{"compound": "L12 Fe3Ga", "space_group": "Pm-3m, #221", "system": "Ti dopant on a Ga site, 25% Ti-doped", "method": "PBEsol+DMFT", "largest lasting moment of a d shell in the paramagnet [μB]": 1.516, "largest instantaneous moment of a d shell [μB]": 2.198}
{"compound": "PbHg4Se5(100) surface", "space_group": "Imm2, #44", "system": "4.4 Å thick film", "method": "hybrid DFT (HSE06)", "calculated band gap [eV]": 2.3}
{"compound": "SrCaW2O8", "space_group": "P2, #3", "method": "DFT (r2SCAN)", "longitudinal speed of sound in a polycrystal [km/s]": 4.620, "transverse speed of sound in a polycrystal [km/s]": 2.429, "elastic Debye temperature [K]": 340.1}
{"compound": "LaGa6Al", "space_group": "P4/mmm", "method": "WC", "density of states within about 0.4 eV of the Fermi level [states/eV per atom]": 0.348}
{"compound": "PdAuNiSn2(11-20) surface", "space_group": "P3m1, #156", "system": "6.6 Å thick film", "method": "DFT (LDA)", "work function [eV]": 4.6}
{"compound": "TaRhCu4", "space_group": "F-43m, #216", "system": "Pt dopant on a Rh site, 1 in every 4 substituted", "method": "r2SCAN-L", "remark": "doubtful: it includes the strain energy of another functional's geometry", "substitution energy [eV]": -0.3}
{"compound": "CrSeI", "space_group": "P2_1/m, #11", "system": "sheet, 1L nanosheet", "method": "rVV10", "ionization potential [eV]": 5.4}
{"compound": "YAgS2(001) surface", "space_group": "P-42_1m, #113", "system": "12.2 Å thick film", "method": "DFT (r2SCAN)", "surface energy [J/m²]": 0.6}
{"compound": "Zn7S5Te2", "space_group": "Cm, #8", "system": "neutral Zn-site vacancy (site 3 of 7), 28-site supercell", "method": "optB88-vdW", "remark": "doubtful: the moment doesn't fit the electron count, so bands are partly filled on this k-mesh", "net spin moment of the cell [μB]": 0.837, "largest spin moment on one atom [μB]": 0.287}
{"compound": "Cd3Zn3Te3SSe2", "space_group": "Cm, #8", "method": "hybrid DFT (HSE06)", "density [g/cm³]": 5.431, "mean distance to the nearest neighbour [Å]": 2.566, "lattice constant a [Å]": 18.64, "lattice constant b [Å]": 4.291, "lattice constant c [Å]": 8.690, "β of the conventional cell [°]": 103.2}
{"compound": "Pt2Ni3CuAl6", "space_group": "Cm, #8", "method": "DFT (r2SCAN)", "density of states within about 0.4 eV of the Fermi level [states/eV per atom]": 0.300}
{"compound": "CaBiO3(010) surface", "space_group": "P2_1/c, #14", "system": "12.0 Å thick film", "method": "DFT (LDA)", "electron affinity [eV]": 3.9}
{"compound": "Au5Cu4Al", "space_group": "P4/mmm, #123", "system": "Cd dopant on an Au site (next to 2 Au and 8 Cu), 1 in every 20 substituted", "method": "PET-OMAD-S (machine-learned potential)", "substitution energy [eV]": 0.0}
{"compound": "KAgRuCl6", "space_group": "P312", "system": "Se substituting for Cl, 5.56% Se", "method": "DFT (r2SCAN)", "calculated widest gap near the Fermi level [eV]": 0.952, "calculated gap between filled and empty levels [eV]": 0.241}
{"compound": "Ag4Al", "space_group": "I4/m, #87", "method": "DFT (LDA)", "volume [Å³ per atom]": 16}
{"compound": "HgI2", "system": "neutral Hg vacancy in a sheet, 24-atom cell", "method": "DFT (PBEsol)", "remark": "doubtful", "ionization potential [eV]": 6.2}
{"compound": "RhPt3In(001) surface", "space_group": "Cmcm, #63", "system": "3.9 Å thick film", "method": "HSE12", "density of states within about 0.2 eV of the Fermi level [states/eV per atom]": 0.576}
{"compound": "TiWMoAl", "space_group": "F-43m, #216", "system": "neutral Al-site vacancy, 32-atom supercell, elemental reference states", "method": "PET-OMat-S (machine-learned potential)", "formation energy [eV]": 2.2}
{"compound": "In3GaAs4", "space_group": "P-4m2, #115", "system": "Zn dopant on an In site (site 3 of 3), 1 in every 12 substituted", "lab value": "undoped In0.75Ga0.25As (alloy, F-43m): band gap 0.57 eV (12 K, band-to-band photoluminescence peak)", "method": "hybrid DFT (HSE06)", "calculated widest gap near the Fermi level [eV]": 0.410, "calculated gap between filled and empty levels [eV]": 0.000}
{"compound": "lithium azide (LiN3)", "space_group": "C2/m", "system": "(010) surface, 11.5 Å film", "method": "DFT (r2SCAN)", "electron affinity [eV]": 1.8}
{"compound": "Sn2ZnO3", "space_group": "Pmn21", "method": "DFT (PBEsol)", "onset of strong absorption (10 per μm) [eV]": 1.427, "reflectance at 589 nm [%]": 29.02, "refractive index at 589 nm": 2.862, "extinction coefficient at 589 nm": 1.102, "refractive index at 193 nm": 1.685, "extinction coefficient at 193 nm": 1.070}
{"compound": "V3MnGa2C2", "space_group": "P3m1, #156", "system": "Cr dopant on a Mn site, 1 in every 4 substituted", "method": "SevenNet-0 (machine-learned potential)", "substitution energy [eV]": -0.6}
{"compound": "Al7P6As", "space_group": "Imm2, #44", "method": "SCAN+rVV10", "calculated widest gap near the Fermi level [eV]": 1.681, "calculated gap between filled and empty levels [eV]": 1.681}
{"compound": "TaNbC2(100) surface", "space_group": "P4/nmm, #129", "system": "9.4 Å thick film", "method": "DFT (PBEsol)", "density of states within about 0.2 eV of the Fermi level [states/eV per atom]": 0.407}